Calculated properties

- gas-phase reaction RuCp(SiH3)(CO)2 → RuCp(SiH3)(CO) + CO: a collision-limit estimate on ωB97M-V//PBE0-D3(BJ) (remark: not checked against measurements) log10 k∞ (s⁻¹), upper bound, 200 °C -1.1, log10 k∞ (s⁻¹), upper bound, 300 °C 2.3, log10 k∞ (s⁻¹), upper bound, 400 °C 4.7
- beta-N4Si3 [P6_3/m], interstitial Au (Au_i), in its lowest form at each charge: HSE06 hybrid DFT (remark: not checked against measurements) relaxation volume ΔV_rel of the -1 charge state, Fermi energy at the valence band edge 5.1 Å3, relaxation volume ΔV_rel of the -1 charge state, Fermi energy at the conduction band edge 2.9 Å3, biaxial strain coefficient of the formation energy ((001) plane, tensile strain positive) in charge state -1, Fermi energy at the valence-band maximum -147 meV/%, strain sensitivity of the charged-state formation energy at the VBM, q = -1, uniaxial tensile stress along [100], signed per unit tensile strain -42 meV/%
- non-crystalline In–Ga–Zn oxide with [In]:[Ga]:[Zn] = 2:1:2, O atom (bonded to 1 In and 3 Zn at 1.95 to 2.10 Å), defect-free, quenched sample 4: r2SCAN meta-GGA (remark: such values missed their lab check; a learned potential made the glass) ¹⁷O quadrupolar coupling constant C_Q -2.04 MHz, electric field gradient asymmetry parameter 0.82
- aqueous HF + H3O⁺ etch step on SiN_x (cage cluster Si4(NH)6, Si-N bond broken at corner Si(NH2)-NH, other corners H-passivated), 3 further explicit waters, etchant at 1 mol/L, its parts already together, direct path with no adduct: r2SCAN-D4/SMD//B3LYP-D4 (remark: this method missed its lab check; ωB97M-V's Si-N barriers are far below those from measured etch rates) largest free energy barrier at 25 °C measured from the reactants or any preceding minimum 11.3 kJ mol⁻¹, decadic logarithm of the Eyring–Polanyi rate per bond in s⁻¹ at 25 °C with the pre-formed etchant complex at 1 mol dm⁻³ 10.8
- amorphous InGaZnO4 bearing 6.9 OH groups per square nanometer, Ta atom (in Cl4Ta; bonded to 4 Cl, and to 2 O of the surface) of reacted TaCl5 (split into Cl4Ta (on In and O) and Cl (on Ga)), coverage 0.86 per nm²: PBEsol ΔSCF on r2SCAN+rVV10 geometries (remark: not checked against measurements; one small patch, and a learned potential made the glass; the surface is metastable, as it has a lower form; other products may be lower; less sure for a transition metal in a compound) Ta 4f7/2 binding energy shift relative to Ta bonded to 5 Cl in gas-phase TaCl5 -2.58 eV
- substitutional Ga on one Si site 0.5 Å below the Si-terminated (112) surface of tetragonal WSi2: RPBE on rescaled rev-vdW-DF2 geometries (remark: the same calculation in rev-vdW-DF2 missed its lab check on pure metals) formation energy of substitutional Ga at the Si site relative to GaH3(g) − 3/2 H2(g) and Si(s) -1.09 eV, ΔE_seg (this site minus the equivalent site at 4.4 Å depth) -0.66 eV
- NTa [P-6m2]: PBEsol on rescaled r2SCAN geometries (remark: not checked against measurements) bulk ballistic conductance per unit area along [1-100] at 300 K 0.0464 ×10¹⁵ S/m²
- the gas-phase reaction SnH3(NEtMe) → SnH4 + MeN=CHMe: ωB97M(2)//PBE0-D3(BJ) (remark: not checked against measurements) ΔH‡ (298 K), one step 254.9 kJ mol⁻¹
- Ru(0001) (clean surface), reaction RuCpEt(CO)2 → Ru(C5H5)Et(CO)* + CO* (RuCpEt(CO)2 = dicarbonyl(cyclopentadienyl)(ethyl)ruthenium) at a full inhibitor layer of aniline (bound by aniline → C6H6N* + ½ H2; 1.9 per nm²), 1.57 nm² cell: r2SCAN+rVV10 (remark: the inhibitors move aside, over an unknown barrier) Bader charge on the reacting C atom in the transition state 0.71 e
- Lu,Nb-codoped polar orthorhombic HfO2 (Pca2₁) with 6.25% Lu and 6.25% Nb on the cation sites, stress-free, one quasi-random Hf28Lu2Nb2O64 cell, single domain, axis 1 the long one and 3 along the polarization as counted from fluorite: r2SCAN+rVV10 (remark: not checked against measurements) piezoelectric constant e33 -1.40 C/m², piezoelectric constant e31 -1.70 C/m², piezoelectric constant e32 -1.49 C/m², piezoelectric constant e15 -0.25 C/m², piezoelectric constant e24 0.68 C/m²
- Cu2O(100) with 5.6 bridging OH/nm² (model of native copper oxide), reaction RuO4 → RuO3* + O*, 1.43 nm² cell: r2SCAN+rVV10 (remark: its electronic state is in doubt) d_Ru-O (new bond, product state) 1.94 Å, d_O-Cu (new bond, product state) 2.10 Å
- PdSn4 [Ccce], axes c < a < b: r2SCAN meta-GGA length of lattice vector a 6.484 Å, lattice parameter b 11.571 Å, lattice parameter c 6.433 Å [experiment: a = 6.441 Å (298 K, Bond X-ray diffractometry, on the paper's own axes)]